Calculated properties

compound, symmetry, case, measured, method, remark, result
monoclinic TaWS4, "Cm, no. 8", "2D form, 2-layer stack", -, PBE+D3(BJ), -, average nearest-neighbor distance ⟨dNN⟩ 2.423 Å; height difference Δz between the highest and lowest atoms 9.086 Å; average layer-to-layer distance 5.935 Å
monoclinic AlTaO4 (aluminium tantalate), "C2/m, no. 12", "(110) surface plane, 3.6 Å thin film", -, LDA, doubtful: it includes the strain energy of another functional's geometry, surface energy σ 1.13 J/m2
C, -, "Li substituting for C in a sheet, 3.12% Li", -, HSE06, doubtful, electron affinity χ 2.95 eV
La2Ru6Si3Ge, P-6m2, -, -, PBEsol, -, volume per atom 16.6 A^3/atom
beta-MgCl2, P-3m1, "sheet, 2 layers", -, PBE+D3(BJ), -, cleavage energy Ecl 0.21 J/m2
cubic CaMgRh4O8, "F-43m, no. 216", -, -, LDA, -, CBM effective mass 0.70 mₑ
TiP-type zirconium monoarsenide (11-20), -, 7.6 Å thin film, -, PBEsol, -, electronic density of states near the Fermi level (within about 0.2 eV) 0.581 states/eV per atom
orthorhombic HfTiSi2, "Pmc21, no. 26", -, -, WC, -, theoretical VBM–CBM gap 0.00 eV
4Hc-tantalum(IV) selenide, "P63mc, no. 186", -, -, PBE+D3(BJ), doubtful, electronic density of states near the Fermi level (within about 0.4 eV) 0.653 states/eV per atom
rhombohedral FeCoSi4 (11-20), "R-3m, no. 166", 5.7 Å thin film, -, r²SCAN, doubtful, work function 4.87 eV
TaPO5, C2/m, -, TaPO5 (P21/c): volume = 14.08 Å³/atom (diffraction), PBEsol, -, volume per atom 12.8 A^3/atom
shandite-type Ni3Sn2S2, R-3m, "Pb substituting for Sn (8-fold site), 1 in 8", -, PBEsol, -, substitutional energy 0.29 eV
hexagonal TaGe2 (tantalum digermanide), "P6222, no. 180", "(0001) surface plane, 11.2 Å thin film", -, PBEsol, -, average nearest-neighbor distance ⟨dNN⟩ 2.605 Å; film thickness t from the outermost nuclear positions 9.373 Å; shortest interatomic contact 2.552 Å
Au, Fm-3m, "(111) surface, 7.2 Å film", -, LDA, -, electronic density of states near the Fermi level (within about 0.2 eV) 0.331 states/eV per atom
rhombohedral PbCdS2 (10-10), "R-3m, no. 166", 3.5 Å thin film, -, PBE0@PBE, -, electron affinity χ 3.13 eV
monoclinic InGaO3, "Cm, no. 8", "point defect Hg_In (6-fold site), 1 in every 6 substituted", -, PBEsol, -, unit cell dimension a 12.44 Å; b 3.257 Å; unit-cell edge length c 6.078 Å; average distance from the impurity site to the 6 nearest atoms 2.271 Å; ΔV/V (per-atom volumes) 0.865 %
hexagonal Nb2MoCN2, "P-6m2, no. 187", "point defect In_Mo, 1 in every 4 substituted", -, PBEsol, -, electronic density of states near the Fermi level (within about 0.4 eV) 0.378 states/eV per atom
HfZr3O8, Pmm2, "neutral Zr vacancy (site 1 of 2), 24-atom cell", -, PBE, -, average outward breathing displacement of the defect's nearest neighbours 0.171 Å; largest host-atom relaxation distance 0.289 Å
hcp metallic rhodium (11-20), -, 8.2 Å thin film, -, PBEsol, -, electronic density of states near the Fermi level (within about 0.2 eV) 1.643 states/eV per atom
monoclinic AlCl3 (aluminum trichloride), "C2/m, no. 12", "2D form, 2-layer stack", -, HSE06@PBE, -, theoretical VBM–CBM gap 6.82 eV
trigonal TaMoS2Se2, "P3m1, no. 156", "point defect P_Se (next to 3 Mo), 1 in every 8 substituted", -, r²SCAN, -, electronic density of states near the Fermi level (within about 0.4 eV) 0.456 states/eV per atom
Li3Ga2AlS6, C2/m, -, -, PBEsol, -, volume per atom 16.0 A^3/atom
GaAlN2, P3m1, -, -, SevenNet-l3i5 (machine-learned potential), -, volume per atom 11.2 A^3/atom
cubic Nb3Sb, "Pm-3n, no. 223", -, -, AM05, -, ΔEf -0.36 eV per atom
NbWMo, Fmm2, "(010) surface, 4.6 Å film", -, PET-OMat-S (machine-learned potential), -, surface energy σ 2.63 J/m2
tausonite (strontium titanium oxide), -, -, volume = 11.85 Å³/atom (diffraction), r²SCAN, -, volume per atom 11.9 A^3/atom
trigonal CoNi2Al3, "P-3m1, no. 164", "point defect Zn_Co, 1 in every 6 substituted", -, PBEsol, -, electronic density of states near the Fermi level (within about 0.4 eV) 0.515 states/eV per atom
orthorhombic ZrTi2N3, "Immm, no. 71", -, -, r²SCAN, -, electronic density of states near the Fermi level (within about 0.4 eV) 0.414 states/eV per atom
orthorhombic AuCuSn8 (010), "C222, no. 21", 17.6 Å thin film, -, MACE-MPA-0 (machine-learned potential), -, surface energy σ 0.32 J/m2
orthorhombic Mg2SnZnO4, "Cmmm, no. 65", -, -, SevenNet-l3i5 (machine-learned potential), -, polycrystalline shear modulus in the Voigt-Reuss-Hill approximation 33.70 GPa; Young's modulus (Voigt–Reuss–Hill average) 93.53 GPa; highest Gamma-point phonon wavenumber of the calculated cell 490.3 cm-1; Poisson's ratio (Voigt–Reuss–Hill average) 0.388; longitudinal sound velocity vl (polycrystalline) 5.917 km/s; S-wave velocity of the polycrystalline material 2.534 km/s
Ta2PdS6, C2/m, "sheet, 2 layers", -, LDA, -, work function 5.80 eV
K2ReI3Cl3, Fmm2, -, -, PBE, -, net magnetization 0.33 μ_B/atom